Calculations on MoO3-II (uniaxial strain ∥ [001]: -1.5%) with HSE06 yield a calculated E_gap of 3.4 eV. When unstrained MoO3 (Pnma) is measured, the optical gap is 3.05 eV (direct edge, optical spectra).

Calculations on NbW4Mo [C2/m] (at 2 GPa) with r2SCAN yield an atomic volume of 16 Å³ per atom.

With SCAN+rVV10, we obtain for InAl4N5 [R-3m] (at 12 GPa) a calculated E_gap of 3.9 eV. When Al0.8In0.2N (alloy, P63mc) is measured, the band gap is 4.44 eV (film, in the basal plane, 300 K, spectroscopic ellipsometry).

With PBEsol, we obtain for Sc2CoAg [P4/mmm] (pressurized to 6 GPa) a magnetization M of 0.1 μB/atom.

With HISS+SOC, we obtain for W2Mo2Al3Pt [Cmm2] a calculated E_gap of 0.0 eV.

Calculations on double perovskite Sr2AlNbO6 (under biaxial strain of +3% in the (111) plane) with PET-OMAD-S (machine-learned potential) yield an elastic strain energy of 22.58 meV per atom and an average in-plane stress (tensile positive) of 9.891 GPa.

With HSE06, we obtain for Al2Te3 [Cc] (pressurized to 1.5 GPa) a calculated E_gap of 2.1 eV. When Al2Te3 (phase not stated) at ambient pressure is measured, the band gap is 2.5 eV.

With PBEsol, we obtain for In2GaAsBi2 [I-4m2] (constrained to the In2GaAsSb2 lattice) a calculated E_gap of 0.0 eV.

Calculations on Mg2Ge2AsP3 [C2] with HSE06 yield a calculated E_gap of 2.1 eV.

With RS-DDH, we obtain for Ar [Pm-3n] a calculated Eg^dir of 13.99 eV. In the lab, Ar (fcc, Fm-3m) shows a band gap of 14.2 eV.

With PBEsol, we obtain for In4Se3S2 [C2/m] an atomic volume of 24 Å³ per atom.

With r²SCAN+D3(BJ), we obtain for Cs2K2OAt2 [I4/mmm] (constrained to the Cs2Rb2OAt2 lattice) a lowest Γ-point phonon frequency excluding acoustic modes (imaginary reported as negative) of 26.98 cm^-1, a mean high-frequency relative permittivity of 3.026 and a mean long-wavelength refractive index of 1.740.

With SOGGA, we obtain for BaSrPt2Ge6 [Amm2] (uniaxial strain ∥ [001]: -1%) a calculated E_gap of 0.0 eV.

With PBEsol, we obtain for SrYCuS3 [Cmcm] a lowest Γ-point phonon frequency excluding acoustic modes (imaginary reported as negative) of 59.84 cm^-1.

With HSE06, we obtain for VMnGa [I4mm] a bulk modulus B0 of 200 GPa.

With PBEsol, we obtain for GaAl2P2Sb [I-4m2] (-3.6% strain along the [001] axis, no transverse cell relaxation) a calculated Eg^dir of 0.840 eV.